First-principles data

GGA-PBEsol gives PbSiGe2 [R3m] an a-axis lattice constant of 4.162 Å, a c lattice constant of 20.80 Å, a D$_{calc}$ of 6.073 g cm⁻³, a mean nearest-neighbor separation of 2.480 Å and an average distance d$_{avg}$ from Ge to the 4 nearest atoms of 2.572 Å.
GGA-PBE gives hexagonal CrMoN$_{4}$W$_{2}$ [P$\bar{6}$m2] (2/2 superlattice) a V/N of 10 Å3/atom.
PBEsol+D3 predicts that rhombohedral ordered MgS$_{0.5}$Te$_{0.5}$ [R3m] (remark: doubtful: it includes the strain energy of another functional's geometry) has a ΔE$_{f}$ of -1.1 eV per atom.
r2SCAN+rVV10 gives a sheet of BrNZr an ionization potential (IP) of 6.6 eV.
LDA gives a sheet of MoSeTe (bilayer, 180° twist, Se on top of Mo) (remark: doubtful) an electron affinity χ of 3.7 eV.
GGA-PBEsol gives LiAgTa2O6 [R-3] (2 + 2 superlattice) an electron effective mass m* of 0.53 m_e.
PET-OMat-S+D3(BJ) (machine-learned potential) gives Hg2Zn2Se2TeS [P3m1] (1 + 1 superlattice) a polycrystalline shear modulus in the Voigt-Reuss-Hill approximation of 16.36 GPa, a Young's modulus (Voigt–Reuss–Hill average) of 44.41 GPa, an elastic tensor component C$_{11}$ of 68.59 GPa, an elastic tensor component C$_{12}$ of 41.40 GPa, an elastic tensor component C$_{13}$ of 37.55 GPa and an elastic tensor component C$_{33}$ of 101.8 GPa.
LDA predicts that Ta2Nb4C3N3 [Pm] (1 + 1 superlattice) has a calculated E$_{gap}$ of 0.0 eV.
PET-OMat-S (machine-learned potential) predicts that Ga4PAsSb2 [Cm] has a θ$_{D}$ from elastic constants of 282.4 K.
LDA gives a sheet of CGe a calculated E$_{gap}$ of 2.0 eV.
r²SCAN gives rhombohedral RbSSeYb [R3m] a V/N of 28 Å3/atom.
PET-OMAD-S (machine-learned potential) predicts that orthorhombic PdSi$_{3}$Ti$_{2}$V$_{2}$ [Pmmm] (remark: doubtful: it relaxed to a cell whose proportions differ from the given one's by over 8%) has a ΔE$_{f}$ of -0.5 eV per atom.
GGA-PBE gives trigonal IrPd [P$\bar{3}$m1] (2/2 superlattice) a calculated E$_{gap}$ of 0.0 eV.
GGA-PBEsol predicts that CsKPtC2 [P2/m] (1 + 1 superlattice) has a V/N of 26 Å3/atom.
GLLB-SC predicts that trigonal ordered Zn$_{0.5}$Cd$_{0.5}$Te [P3m1] (4/4 superlattice) has a directionally averaged hole effective mass (harmonic mean) of 0.274 m_e.
rSCAN gives monoclinic PdPtSe$_{4}$ [P2/m] (remark: doubtful: it includes the strain energy of another functional's geometry) a ΔE$_{f}$ of -0.4 eV per atom.
GGA-PBE gives MgInNb6 [P-4m2] (2 + 2 superlattice) (remark: doubtful: the average over energy may be far from the value at the Fermi level itself, and can even change the other way) a mean density of states in a window of roughly ±0.4 eV centred on E$_{F}$ of 1.281 states/eV per atom.
GGA-PBEsol predicts that chalcopyrite AgGaSe$_{2}$ has a V/N of 24 Å3/atom. As measured, it has a volume of 24.26 Å³/atom (diffraction).
PET-OMAD-S+D3(BJ) (machine-learned potential) predicts that a sheet of GaS (2L, parallel orientation, S eclipsing S) has an interlayer binding energy of the bilayer of 0.299 J/m².
LDA (VWN) gives a sheet of S$_{2}$Sn (2L, θ = 0°, S aligned over a deeper S atom) a calculated E$_{g}$ (direct) of 1.555 eV.
SevenNet-l3i5 (machine-learned potential) predicts that orthorhombic BrClCsISn [Pmmm] (2/2 superlattice) has a ΔE$_{f}$ of -1.3 eV per atom.
LDA predicts that Mn3InC [Pm-3m] has a net magnetization of 0.8 μ_B/atom.
PET-OMAD-S (machine-learned potential) predicts that trigonal ordered Ta$_{0.5}$Nb$_{0.5}$SiC$_{2}$ [P3m1] (2/2 superlattice) has a V/N of 12 Å3/atom.
GGA-PBE predicts that V2TaTiC4 [P2/c] (2 + 2 superlattice) has a V/N of 10 Å3/atom.